First-principles data

Compound  Space group  Case  Theory  Remark  Ionization potential [eV]  experimental value
half-Heusler yttrium platinum antimonide(110)  -  YPtSb-terminated, with YPtSb beneath, from the bulk band edges  HSE06  -  3.74  -
Mg4TeSe3  R3m  (10-116) surface, ending in Mg4TeSe3 over Mg4TeSe3, from the bulk band edges  HSE06  -  5.76  -
tetragonal iron tellurate (Fe<sub>2</sub>TeO<sub>6</sub>)  #136  (001) facet, FeO<sub>2</sub>-terminated, with TeO<sub>2</sub> beneath, from the bulk band edges  r2SCAN+U  -  6.36  -
BaGe2O5  Cmce  (001) surface, ending in Ba over 2 O, from the bulk band edges  r2SCAN  -  4.99  -
orthorhombic H<sub>6</sub>Li<sub>3</sub>Rh(101)  #62  terminated by H (out of LiH), with Li, Li (out of LiH) and 2 H beneath, from the bulk band edges  r2SCAN  -  5.53  -
monoclinic dysprosium oxide(010)  #12  Dy<sub>2</sub>O<sub>3</sub>-terminated, with Dy<sub>2</sub>O<sub>3</sub> beneath, from the bulk band edges  r2SCAN  4f levels left out  5.00  -
monoclinic Ba<sub>2</sub>Se<sub>2</sub>SiTe<sub>2</sub>(10-1)  #11  Ba-terminated, with Te beneath, from the bulk band edges  HSE06  -  4.47  -
Sr2Cu2ZnO2S2  I4/mmm  (101) surface, ending in half a plane of ZnO over S, from the bulk band edges  r2SCAN  -  4.10  -
Er2Si2O7  C2/m  (010) surface, ending in Er over 2 O, from the bulk band edges  HSE06  4f levels left out  6.46  -
Ca2BiO4  Fd-3m  (311) surface, ending in O (out of 4 O) over half a plane of Ca, 3 O (out of 4 O) and Bi, from the bulk band edges  r2SCAN  -  4.36  -
orthorhombic-I HfO2  Pbca  (121) surface, ending in O over 4 O, from the bulk band edges  HSE06  -  8.29  -
tetragonal AlInN<sub>2</sub>(110)  #122  N-terminated, with InAl beneath, from the bulk band edges  HSE06  -  6.28  -
Mg3PtO2(BO3)2  C2/m  (11-1) surface, ending in O over 2 O, from the bulk band edges  r2SCAN  -  6.77  -
triclinic BaF<sub>2</sub>O<sub>7</sub>Si<sub>2</sub>Y<sub>2</sub>(10-3)  #2  terminated by half a plane of O, with half a plane of O and F beneath, from the bulk band edges  r2SCAN  -  7.33  -
X1-yttrium orthosilicate(10-1)  -  O-terminated, with 2 O beneath, from the bulk band edges  HSE06  -  7.57  -
K3YV2O8  P-3m1  (0001) surface, ending in half a plane of K over O, from the bulk band edges  r2SCAN  -  6.38  -
monoclinic Ag<sub>2</sub>In<sub>2</sub>STe<sub>3</sub>(110)  #5  Ag-terminated, with Te beneath, from the bulk band edges  r2SCAN+rVV10  -  5.17  -
trigonal potassium lanthanum hexacyanoferrate(II) (KLaFe(CN)<sub>6</sub>)  #163  (10-10) facet, terminated by 2 N, with KLaN<sub>2</sub> beneath, from the bulk band edges  HSE06  -  6.44  -
tetragonal GeO<sub>4</sub>Ti(100)  #119  GeO4Ti-terminated, with GeO4Ti beneath, from the bulk band edges  r2SCAN  -  7.44  -
Y6WO12  R-3  (21-34) surface, ending in 2 O over Y6WO8, from the bulk band edges  HSE06  -  6.39  -
orthorhombic SSe<sub>2</sub>Sr<sub>3</sub>(001)  #71  terminated by half a plane of SrS, with Sr beneath, from the bulk band edges  HSE06  -  4.86  -
triclinic CuP<sub>10</sub>(100)  #2  terminated by 4 P, with 3 P beneath, from the bulk band edges  r2SCAN+rVV10  -  5.14  -
pyrite-type zinc diselenide(110)  #205  Se-terminated, with Zn<sub>2</sub>Se<sub>2</sub> beneath, from the bulk band edges  r2SCAN  -  5.20  -
SrGa2As2  P2/m  (101) surface, ending in Sr over Ga, from the bulk band edges  r2SCAN  -  2.89  -
monoclinic strontium aluminate(100)  -  O-terminated, with 2 O beneath, from the bulk band edges  r2SCAN  -  6.60  -
trigonal CsO<sub>8</sub>S<sub>2</sub>V(0001)  #147  terminated by half a plane of Cs, with O beneath, from the bulk band edges  r2SCAN+U  -  4.10  -
Cu2MgIn2S5  Cm  (20-1) surface, ending in half a plane of Cu over S, from the bulk band edges  HSE06  -  6.48  -
titanium dioxide(B)  #12  (001) facet, O-terminated, with O and Ti<sub>2</sub>O beneath, from the bulk band edges  r2SCAN  -  7.48  TiO2 (P42/mnm): ionisation energy = 7.36 eV (single crystal, (001) face, photoelectron spectroscopy)
hexagonal elpasolite CrCs<sub>2</sub>F<sub>6</sub>Na(0001)  -  terminated by half a plane of Na, with CsF<sub>3</sub> beneath, from the bulk band edges  r2SCAN+U  -  3.79  -
orthorhombic BaS<sub>2</sub>Zn(101)  #62  Zn-terminated, with Ba beneath, from the bulk band edges  HSE06  -  5.27  -
tetragonal Mg<sub>2</sub>N<sub>2</sub>Zn(211)  #139  Mg-terminated, with N beneath, from the bulk band edges  r2SCAN  -  4.16  -
monoclinic F<sub>2</sub>NaNbO<sub>2</sub>(10-1)  #14  terminated by half a plane of F, with half a plane of F and O beneath, from the bulk band edges  r2SCAN  -  8.68  -